Simulation summary

WC predicts that ordered Zr0.25Hf0.75Si in Pm, no. 6 (+2.4% (001) biaxial strain) has a density of states within about 0.2 eV of the Fermi energy of 0.244 states/eV per atom.

GGA-PBEsol gives Cu2LaSi2 in I4/mmm, no. 139 a density of states within about 0.2 eV of the Fermi energy of 0.282 states/eV per atom.

GGA-PBE gives Ni4Re in I4/m, no. 87 (remark: doubtful) a density of states within about 0.2 eV of the Fermi energy of 0.590 states/eV per atom.

r²SCAN predicts that CoNi3Ge4 in Pm has a density of states within about 0.2 eV of the Fermi energy of 0.306 states/eV per atom.

GGA-PBEsol gives L1₀-ordered AgAu (+1% (100) biaxial strain) a density of states within about 0.2 eV of the Fermi energy of 0.243 states/eV per atom, an average Fermi velocity of 11.59 10⁵ m/s, a ΔE vs. the undeformed cell of 2.304 meV/atom and a mean in-plane stress σ_∥ (positive = tensile) of 2.225 GPa.

GGA-PBE predicts that TaCdO3 in Pm-3m, no. 221 has a density of states within about 0.2 eV of the Fermi energy of 0.394 states/eV per atom, a shear modulus (VRH average) of 59.15 GPa, an E_Hill of 161.3 GPa, a C11 of 370.0 GPa, a C12 of 109.5 GPa and a C44 of 32.64 GPa.

DFT-LDA predicts that MoNbC2 in Pmm2, no. 25 has a density of states within about 0.2 eV of the Fermi energy of 0.617 states/eV per atom and an average Fermi velocity of 3.690 10⁵ m/s.

GGA-PBEsol predicts that Pd2Ni2SiGe3 in Pm (+3% biaxial strain in the (001) plane, other dimensions held) has a density of states within about 0.2 eV of the Fermi energy of 0.332 states/eV per atom, a ΔE vs. the undeformed cell of 25.00 meV/atom and a mean in-plane stress σ_∥ (positive = tensile) of 8.861 GPa.

r²SCAN predicts that ordered Al0.5In0.5As in P-3m1, no. 164 has a density of states within about 0.2 eV of the Fermi energy of 0.442 states/eV per atom.

optB88-vdW predicts that NiPtGeSi in P21/m, no. 11 (strained +2.25% in shear between [001] and [010]) has a density of states within about 0.2 eV of the Fermi energy of 0.369 states/eV per atom.

GGA-PBEsol gives Al2CuNi in P-6m2, no. 187 a density of states within about 0.2 eV of the Fermi energy of 0.389 states/eV per atom.

GGA-PBE gives δ-WN in P-6m2, no. 187 a density of states within about 0.2 eV of the Fermi energy of 0.510 states/eV per atom and an average Fermi velocity of 7.116 10⁵ m/s.

rev-vdW-DF2 gives PbSiPAs in R3m (at 8 GPa) (remark: doubtful) a density of states within about 0.2 eV of the Fermi energy of 0.273 states/eV per atom.

GGA-PBEsol predicts that Ni2RuGe6 in P-3m1, no. 164 (in the unit cell of RuNi2Si6) has a density of states within about 0.2 eV of the Fermi energy of 0.326 states/eV per atom.

AM05 gives TiNaNBr in R3m, no. 160 (+3% equibiaxial strain in (0001), other strain components zero) (remark: doubtful) a density of states within about 0.2 eV of the Fermi energy of 0.374 states/eV per atom and a spin polarization near the Fermi level of 89.39 %.

GGA-PBE gives Hf2TiCN2 in P3m1 a density of states within about 0.2 eV of the Fermi energy of 0.305 states/eV per atom.

DFT-LDA predicts that Ni2IrPtSi4 in Pm, no. 6 has a density of states within about 0.2 eV of the Fermi energy of 0.266 states/eV per atom.

GGA-PBE gives Fe in Im-3m, no. 229 (bcc starting configuration) a density of states within about 0.2 eV of the Fermi energy of 0.915 states/eV per atom, an average Fermi velocity of 4.397 10⁵ m/s, a spin polarization near the Fermi level of 40.40 % and a highest spin moment of any atom of 2.050 μB. Measurements on it find an ordered moment of 2.18 μB (for Fe, net of 3d and 4s parts, neutron diffraction).

GFN1-xTB (tight binding) predicts that WZrS4 in P-6m2 (-1.5% biaxial strain in the (0001) plane) (remark: doubtful: it relaxed to a cell whose proportions differ from the given one's by over 8%) has a density of states within about 0.2 eV of the Fermi energy of 0.176 states/eV per atom, a ΔE vs. the undeformed cell of 5.517 meV/atom and a mean in-plane stress σ_∥ (positive = tensile) of -3.164 GPa.

GGA-PBEsol gives PbCuAg2 in Pmn21, no. 31 (in the unit cell of Ag2CuSn) a density of states within about 0.2 eV of the Fermi energy of 0.265 states/eV per atom.

MS2 predicts that Al2CoRu in I4/mmm, no. 139 has a density of states within about 0.2 eV of the Fermi energy of 0.305 states/eV per atom.

GGA-PBE gives MoNb2ZrN4 in Cm, no. 8 (+1% (100) biaxial strain) a density of states within about 0.2 eV of the Fermi energy of 0.357 states/eV per atom, a ΔE vs. the undeformed cell of 3.640 meV/atom and a mean in-plane stress σ_∥ (positive = tensile) of 5.184 GPa.

GGA-PBEsol gives FeNi in Pm-3m, no. 221 a density of states within about 0.2 eV of the Fermi energy of 1.570 states/eV per atom, an average Fermi velocity of 2.418 10⁵ m/s, a spin polarization near the Fermi level of -81.51 %, a highest spin moment of any atom of 2.692 μB and an energy relative to the CuPt-type phase of 92.58 meV/atom. When Fe0.5Ni0.5 (alloy, Fm-3m) is measured, the ordered moment is 2.54 μB (single crystal, for Fe, 300 K, disordered, neutron scattering).

revTPSS predicts that CuCoNb6 in Pm-3, no. 200 (under uniaxial strain of +1.6% in the [001] direction) has a density of states within about 0.2 eV of the Fermi energy of 0.970 states/eV per atom.

GGA-PBE gives BiInBa2 in Amm2, no. 38 (strained +3.6% in shear between [100] and [001]) a density of states within about 0.2 eV of the Fermi energy of 0.641 states/eV per atom, an average Fermi velocity of 3.076 10⁵ m/s, a ΔE vs. the undeformed cell of 1.734 meV/atom and a shear stress of 0.365 GPa.

DFT-LDA predicts that CuNb in P63/mmc, no. 194 (remark: doubtful) has a density of states within about 0.2 eV of the Fermi energy of 0.632 states/eV per atom.

PW91 predicts that PdPtFe2 in I4/mmm, no. 139 has a density of states within about 0.2 eV of the Fermi energy of 0.669 states/eV per atom, an average Fermi velocity of 4.209 10⁵ m/s, a spin polarization near the Fermi level of -49.18 % and a highest spin moment of any atom of 2.991 μB.

SCAN gives WTaS2Se2 in P3m1 a density of states within about 0.2 eV of the Fermi energy of 0.412 states/eV per atom.

GGA-PBE predicts that Nb2Ta2CN3 in Cm, no. 8 (under uniaxial strain of +1.5% in the [100] direction) has a density of states within about 0.2 eV of the Fermi energy of 0.339 states/eV per atom, a ΔE vs. the undeformed cell of 2.267 meV/atom and a uniaxial stress σ (positive in tension) of 4.344 GPa.

GGA-PBEsol predicts that a two-dimensional structure of SnTaS3Se (isotropic in-plane strain of +2%) has a density of states within about 0.2 eV of the Fermi energy of 0.350 states/eV per atom, a ΔE vs. the undeformed cell of 6.561 meV/atom and a mean normal membrane stress (tension positive) of 1.327 N/m.

SCAN gives ZrHfCN in R3m, no. 160 a density of states within about 0.2 eV of the Fermi energy of 0.229 states/eV per atom and an average Fermi velocity of 8.784 10⁵ m/s.

GGA-PBEsol predicts that MnLaSi2 in Cmcm, no. 63 (+2% (010) biaxial strain) has a density of states within about 0.2 eV of the Fermi energy of 0.526 states/eV per atom, a spin polarization near the Fermi level of -27.84 %, a highest spin moment of any atom of 1.724 μB, a ΔE vs. the undeformed cell of 10.04 meV/atom and a mean in-plane stress σ_∥ (positive = tensile) of 4.239 GPa. When unstrained MnLaSi2 (Cmcm) is measured, the ordered moment is 2.07 μB (for Mn, 2 K, neutron powder diffraction).